Ag<sub>3</sub>BrF<sub>3</sub> in C2/m, #12 was studied in r²SCAN, where its magnetic moment equals 0.09 Bohr magnetons per atom.

PuCuTlS<sub>3</sub> in Cmcm, #63 was studied in r²SCAN, where its magnetic moment equals 0.67 Bohr magnetons per atom.

Within r²SCAN, elpasolite-type AgKCs<sub>2</sub>F<sub>6</sub> is found to have a magnetic moment of 0.00 Bohr magnetons per atom.

Within r2SCAN+U, VNiAsO<sub>6</sub> in P-31c, #163 is found to have a magnetic moment of 0.00 Bohr magnetons per atom.

Within r²SCAN, BiIn<sub>3</sub>Ti<sub>12</sub> in Pmmm, #47 is found to have a magnetic moment of 0.85 Bohr magnetons per atom.

VTi<sub>2</sub>O<sub>5</sub> in Cmcm, #63 was studied in r2SCAN+U, where its magnetic moment equals 0.38 Bohr magnetons per atom.

Within r2SCAN+U, copper selenite (CuSeO<sub>3</sub>) in P2<sub>1</sub>/c, #14 is found to have a magnetic moment of 0.00 Bohr magnetons per atom. As measured, CuSeO3 (Pnma) has a saturation moment per atom of 0.14 μB (powder, magnetometry).

VMo2Mn5B2 in P4/mbm was studied in r²SCAN, where its magnetic moment equals 0.58 Bohr magnetons per atom.

Within r²SCAN, Sn<sub>2</sub>IrTi<sub>8</sub> in Immm, #71 is found to have a magnetic moment of 0.00 Bohr magnetons per atom.

KNiU2S4 in Cmcm was studied in r²SCAN, where its magnetic moment equals 0.62 Bohr magnetons per atom.

EuCl<sub>3</sub>·6H<sub>2</sub>O in P2/c, #13 was studied in r2SCAN+rVV10, where its magnetic moment equals 0.27 Bohr magnetons per atom.

Ag2CrF6 in P42/mnm was studied in r2SCAN+U, where its magnetic moment equals 0.22 Bohr magnetons per atom.

Within r²SCAN, NbTiEuNaO<sub>6</sub>F in Imma, #74 is found to have a magnetic moment of 0.55 Bohr magnetons per atom.

Within r²SCAN, Fe<sub>2</sub>SrGe<sub>2</sub> in C2/m, #12 is found to have a magnetic moment of 0.00 Bohr magnetons per atom.

Sr4NpN4 in C2/m was studied in r2SCAN+rVV10, where its magnetic moment equals 0.00 Bohr magnetons per atom.

RuNi<sub>5</sub> in Cmmm, #65 was studied in r²SCAN, where its magnetic moment equals 0.95 Bohr magnetons per atom.

NaLiPuCl6 in P-31c was studied in r2SCAN+rVV10, where its magnetic moment equals 0.44 Bohr magnetons per atom.

Within r2SCAN+U, Cr<sub>3</sub>Sr<sub>5</sub>O<sub>12</sub>F in P6<sub>3</sub>, #173 is found to have a magnetic moment of 0.14 Bohr magnetons per atom.

ScNiBi<sub>2</sub>O<sub>6</sub> in Pc, #7 was studied in r2SCAN+U, where its magnetic moment equals 0.00 Bohr magnetons per atom.

InGd<sub>3</sub>S<sub>6</sub> in Pnnm, #58 was studied in r²SCAN, where its magnetic moment equals 0.00 Bohr magnetons per atom.

Within r2SCAN+rVV10, Pa<sub>6</sub>BCl<sub>15</sub> in Im-3m, #229 is found to have a magnetic moment of 0.00 Bohr magnetons per atom.

BaSr3In2 in Pmc21 was studied in r²SCAN, where its magnetic moment equals 0.00 Bohr magnetons per atom.

Within r²SCAN, Nb3Co5B2 in P4/mbm is found to have a magnetic moment of 0.60 Bohr magnetons per atom.

Within r²SCAN, RuMg<sub>2</sub>La<sub>4</sub>Sr<sub>2</sub>O<sub>12</sub> in P4/nmm, #129 is found to have a magnetic moment of 0.10 Bohr magnetons per atom.